First-principles data

DFT-PBEsol gives In6WO12 in R-3 (+2% uniaxial strain along [11-20]) a calculated energy band gap of 2.06 eV.

EAM (force field) predicts that TiW in Pm3̄m (biaxially strained by +1% in the (001) plane, cell otherwise fixed) has a lowest optical phonon frequency at Γ (imaginary shown as negative) of 240.2 cm^-1.

DFT (LDA) gives ZrTe₂ (zirconium(IV) telluride) in Cmc2₁ a N(E) within ~0.4 eV of EF of 0.311 states/eV per atom and a relative energy vs. the Cmce polymorph of -5.58 meV/atom.

HSE06@PBE gives NaAgCl₂ in P3̄m1 ((0001) biaxial strain, ε = -0.75%) a calculated energy band gap of 3.10 eV.

optB88-vdW predicts that 1T-titanium(IV) selenide (at a pressure of 1.5 GPa) has a volume of 21.8 Å3/atom. In experiments on TiSe2 (P-3m1) at ambient pressure, the volume is 21.60 Å³/atom (diffraction).

DFT-PBEsol predicts that MnBi (manganese bismuthide) in P6₃/mmc has a magnetic moment of 1.74 μ_B/atom. Experimentally, MnBi (P63/mmc) has a saturation moment per atom of 1.98 μB (low-temperature phase).

DFT-PBEsol predicts that Ca₃PCl₃ in Pm3̄m (under +1.2% shear between [110] and [001]) has an ε(0) of 10.4.

PBE0@PBE gives GeSiO₄ in Cmmm ((001) biaxial strain, ε = -1.5%) a calculated energy band gap of 6.05 eV.

PBE+U predicts that V3MnAu4O12 in Cm has a length of lattice vector a of 19.26 angstrom, a lattice parameter b of 3.708 angstrom, a unit-cell parameter c of 8.285 angstrom and a conventional unit-cell parameter β of 109.2 degrees.

DFT (LDA) predicts that rhombohedral barium titanium oxide (remark: doubtful: it includes the strain energy of another functional's geometry) has a relative energy vs. the P4mm polymorph of -0.15 meV/atom.

DFT-PBE gives Au3La in P4/mmm an E_form of -0.51 eV/atom.

DFT-PBE gives Pb6S5Se in P-3m1 (+3% biaxial strain in the (0001) plane) a strain along the (0001) plane normal of -3.022 %.

DFT-PBE predicts that TiNbAl₂ in R3̄m has a ρ of 4.725 g/cc, an average distance from each atom to its closest neighbor of 2.877 angstrom, a length of lattice vector a of 2.906 angstrom, a unit-cell parameter c of 28.07 angstrom and a Nb-site bond length averaged over the 12 nearest neighbours of 2.895 angstrom.

DFT (r2SCAN) gives In₂O₃ (indium sesquioxide) in C2/m (biaxially strained by +2% in the (100) plane, cell otherwise fixed) a me* of 0.17 mₑ. In experiments on unstrained In2O3 (Ia-3), the electron mass is 0.3 m_e (crystalline).

DFT (LDA) gives InScN₂ in P3m1 a me* of 0.20 mₑ.

DFT (r2SCAN) predicts that Ir11Ni in P-6m2 (remark: doubtful: it includes the strain energy of another functional's geometry) has an E_form of 0.10 eV/atom.